Simulation summary

CoAgAl5 (Cm)
functional: GGA-PBE
calculated E<sub>gap</sub>: 0.00 eV

tetragonal intermetallic Fe<sub>2</sub>CoPt<sub>5</sub>Ni<sub>2</sub> (P4mm, No. 99), +1% biaxial strain in the (100) plane
functional: GGA-PBE
calculated E<sub>gap</sub>: 0.00 eV

monoclinic indium gallium aluminum nitride (InGa<sub>4</sub>AlN<sub>6</sub>) (Cm, No. 8), -1% uniaxial strain along [100]
functional: LDA
calculated E<sub>gap</sub>: 1.78 eV

rhombohedral bismuth sulfide (Bi<sub>2</sub>S<sub>3</sub>) (R-3m, No. 166)
functional: optB88-vdW
calculated E<sub>gap</sub>: 0.53 eV
experimental value: Bi2S3 (Pnma): band gap 1.3 eV (298 K)

rhombohedral indium gallium zinc oxide (InGaZnO<sub>4</sub>) (R3m, No. 160), +1.2% biaxial strain in the (0001) plane
functional: GGA-PBE
calculated E<sub>gap</sub>: 1.06 eV
experimental value: unstrained InGaZnO4 (R-3m): band gap 3.27 eV (powder, optical gap)

cubic bismuth aluminum hydride (BiAlH<sub>6</sub>) (Fm-3m, No. 225)
functional: GGA-PBEsol
calculated E<sub>gap</sub>: 0.00 eV

C (Fd-3m)
functional: AM05
calculated E<sub>gap</sub>: 4.04 eV
experimental value: band gap 5.48 eV (diamond, 298 K)

cubic AgSbO<sub>3</sub> (Pm-3m, No. 221)
functional: r²SCAN
calculated E<sub>gap</sub>: 0.00 eV
experimental value: AgSbO3 (phase not stated): band gap 2.3 eV

LiMoP2O8 (P21/c), -4.5% uniaxial strain along [100], other dimensions held
functional: GGA-PBE
calculated E<sub>gap</sub>: 0.19 eV

InGa3Se2S2 (P3m1)
functional: GW (G₀W₀@PBE)
calculated E<sub>gap</sub>: 1.85 eV

monoclinic ordered Ge<sub>0.75</sub>Si<sub>0.25</sub>O<sub>2</sub> (P2, No. 3)
functional: GGA-PBEsol
calculated E<sub>gap</sub>: 2.13 eV

rocksalt PbS
functional: HSE03
calculated E<sub>gap</sub>: 0.60 eV
experimental value: band gap 0.4 eV (galena)

In<sub>3</sub>GaSe<sub>3</sub>S, nanosheet
functional: HSE06@PBE
calculated E<sub>gap</sub>: 2.21 eV

trigonal titanium oxide (TiO<sub>2</sub>) (P3<sub>1</sub>21, No. 152), +1.6% uniaxial strain along [1-100]
functional: HSEsol
calculated E<sub>gap</sub>: 4.93 eV
experimental value: unstrained TiO2 (phase not stated): band gap 3.2 eV

orthorhombic Pb<sub>2</sub>AsVO<sub>6</sub> (Amm2, No. 38)
functional: GGA-PBEsol
calculated E<sub>gap</sub>: 1.12 eV

monoclinic ZrPtP<sub>2</sub>Cl<sub>2</sub> (Pm, No. 6)
functional: LDA
remark: doubtful: the gap is so narrow that the bands may be crossed or inverted
calculated E<sub>gap</sub>: 0.10 eV

HfTiSe<sub>2</sub>Te<sub>2</sub>, nanosheet, +1% biaxial strain in its plane
functional: GGA-PBEsol
calculated E<sub>gap</sub>: 0.00 eV

MoRu2Co (P-6m2)
functional: GGA-PBE
calculated E<sub>gap</sub>: 0.00 eV

trigonal MoVS<sub>2</sub>Te<sub>2</sub> (P3m1, No. 156)
functional: r²SCAN+rVV10
calculated E<sub>gap</sub>: 0.00 eV

monoclinic Ti<sub>2</sub>P<sub>2</sub>As<sub>3</sub>I<sub>3</sub> (Cm, No. 8), -1.5% uniaxial strain along [010]
functional: GGA-PBE
calculated E<sub>gap</sub>: 0.00 eV

rhombohedral indium gallium oxide (InGaO<sub>3</sub>) (R32, No. 155)
functional: HSE06@PBE
calculated E<sub>gap</sub>: 3.20 eV
experimental value: InGaO3 (β-Ga2O3 type, C2/m): band gap 3.3 eV (approximate)

pyrite-type HAlO<sub>2</sub>, +2.4% uniaxial strain along [001], other dimensions held
functional: SCAN
calculated E<sub>gap</sub>: 6.18 eV

Al12As9SbP2 (Pm), +1.2% biaxial strain in the (010) plane
functional: GGA-PBEsol
calculated E<sub>gap</sub>: 1.09 eV

BaSrHfPbO6 (F-43m), on the lattice of BaSrHfTiO6
functional: SCAN
calculated E<sub>gap</sub>: 4.01 eV